{"compound": "CaPb2TeO6", "space_group": "C2/c", "method": "r2SCAN meta-GGA", "volume [Å³ per atom]": 14.4}
{"compound": "cubic strontium hafnate", "space_group": "Pm-3m, No. 221", "method": "HSE06 hybrid DFT", "volume [Å³ per atom]": 14.0}
{"compound": "Zn3Li2S4", "space_group": "P-43m, No. 215", "method": "DFT (PBE)", "volume [Å³ per atom]": 18.9}
{"compound": "Fe2Rb7F11", "space_group": "I4/mmm, No. 139", "method": "r²SCAN+U", "volume [Å³ per atom]": 19.1}
{"compound": "CuFeS2", "space_group": "P-42m", "method": "r2SCAN meta-GGA", "volume [Å³ per atom]": 18.4, "expt.": "CuFeS2 (I-42d): volume = 18.22 Å³/atom (diffraction)"}
{"compound": "Pt2SiS6", "space_group": "P-31m", "method": "HSE06+D3", "volume [Å³ per atom]": 17.6}
{"compound": "FeNiNa2O4", "space_group": "P-1, No. 2", "method": "r2SCAN meta-GGA", "volume [Å³ per atom]": 10.2}
{"compound": "ZnMnLa", "space_group": "P4/nmm, No. 129", "method": "r2SCAN meta-GGA", "volume [Å³ per atom]": 23.5}
{"compound": "In2CaTe4", "space_group": "I-42m, No. 121", "method": "r2SCAN meta-GGA", "volume [Å³ per atom]": 40.0}
{"compound": "NaCrTcO4", "space_group": "P1", "method": "r²SCAN+U", "volume [Å³ per atom]": 12.2}
{"compound": "Au3ZrTh6", "space_group": "P6_3mc, No. 186", "system": "NM calculation", "method": "r2SCAN meta-GGA", "volume [Å³ per atom]": 28.6}
{"compound": "MoNb2O8", "space_group": "Cm, No. 8", "system": "NM calculation", "method": "r2SCAN meta-GGA", "volume [Å³ per atom]": 14.0}